## monoclinic NbAsP (space group C2/m)
r²SCAN results
minimum distance from As to its nearest neighbors: 2.399 angstrom
longest As–neighbour distance in the first coordination sphere: 2.773 angstrom

## PbB2ZrO6 (space group R-3)
LDA results
directional harmonic mean hole mass ⟨1/m_h*⟩⁻¹: 1.590 mₑ

## hexagonal NiFeP (space group P-62m)
LDA results
magnetic moment: 0.41 μ_B/atom

## LaRuNi (space group Imma)
LDA (VWN) results
electronic density of states near the Fermi level (within about 0.2 eV): 0.781 states/eV per atom

## 2H-MoTe2 (space group P63/mmc), +1% biaxial strain in the (0001) plane
DD-PBE0 results
computed minimum direct band gap: 1.161 eV
lab value: unstrained MoTe2 (P63/mmc): smallest direct gap 1.03 eV (room-temperature photoluminescence)

## cubic CdO (space group Fm-3m), -1.5% biaxial strain in the (110) plane
PET-OMAD-S (machine-learned potential) results
min. optical phonon freq. at Γ (imag. as negative): 253.4 1/cm

## monoclinic Au2Mg2Cs2SeS3 (space group Cm)
PBEsol results
G_H: 10.06 GPa
modulus of elasticity (Hill average): 26.41 GPa
maximum phonon frequency at Γ (simulation cell): 365.6 1/cm
enthalpy of mixing ΔH_mix from the Cmme end members CsMgAuS2 and CsMgAuSe2: 1.568 meV/atom
ν_H: 0.313
longitudinal wave speed c_L in a polycrystal: 2.602 km/s

## hexagonal Na2K4PAs (space group P-6m2)
PET-MAD-S 1.6 (machine-learned potential) results
remark: without LO-TO splitting
maximum zone-center phonon frequency (no LO-TO splitting): 174 1/cm

## eta-Sn4Au (space group Ccce), -0.8% biaxial strain in the (010) plane
PBEsol results
remark: without LO-TO splitting
maximum zone-center phonon frequency (no LO-TO splitting): 142 1/cm

## monoclinic Pt5Rh (space group C2/m)
HSE06 results
computed E_g: 0.00 eV

## CaWO4 (space group P2/c), -1.6% biaxial strain in the (100) plane
PBEsol results
remark: without LO-TO splitting
maximum zone-center phonon frequency (no LO-TO splitting): 894 1/cm
lab value: unstrained CaWO4 (scheelite, I41/a): highest zone-centre phonon 912 cm⁻¹ (single crystal, Raman, Ag mode)

## rhombohedral Ga4In3P6As (space group R3m), -1.5% biaxial strain in the (0001) plane
DSH results
computed E_g: 1.73 eV